Computed values

[DFT (PBE)] InTaSe2 (R-3m): E_form = -0.57 eV atom⁻¹
[r2SCAN+D4] AgNO3·H2O (C2): E_form = -0.58 eV atom⁻¹
[DFT (PBEsol)] SrRu2P2 (I4/mmm): phonon-limited resistivity along the most conductive direction at 300 K = 21.29 uOhm cm, ρ_max/ρ_min over crystal directions = 1.20, resistivity of a square wire of width 8 nm at 300 K = 40.2 uOhm cm
[r2SCAN+D4] Ag2ZrCl6 (P-31m): E_form = -1.50 eV atom⁻¹
[hybrid DFT (HSE06)] ferruccite (NaBF4) (Cmcm): magnetization M = 0.00 μB per atom
[DFT (r2SCAN)] Rh3Pt7H2 (R-3m): E_form = 0.02 eV atom⁻¹
[r2SCAN+rVV10] La2H5 (P4/nmm): theoretical density = 5.35 g cm⁻³, formation energy with respect to competing phases = 13 meV/atom, atomization energy per atom = 3.60 eV atom⁻¹, DOS at the Fermi level = 0.23 per eV per atom
[r2SCAN+rVV10] Li2AuBi (F-43m): theoretical density = 9.25 g cm⁻³, formation energy with respect to competing phases = 24 meV/atom, atomization energy per atom = 2.85 eV atom⁻¹, DOS at the Fermi level = 0.10 per eV per atom
[hybrid DFT (HSE06)] ZnNbVO6 (Cm): calculated minimum vertical gap between the valence and conduction bands = 3.89 eV
[r2SCAN+U] Rb2KFeF6 (Fm-3m): mean atomic volume = 17.5 Å³ per atom; vs measured: volume = 17.44 Å³/atom (293 K, diffraction)
[DFT (r2SCAN)] MnRuAl2 (P4/mmm): E_form = -0.57 eV atom⁻¹
[DFT (r2SCAN)] PaPd2Ge2 (I4/mmm): theoretical density = 10.85 g cm⁻³, formation energy with respect to competing phases = -2 meV/atom, atomization energy per atom = 5.07 eV atom⁻¹, DOS at the Fermi level = 0.54 per eV per atom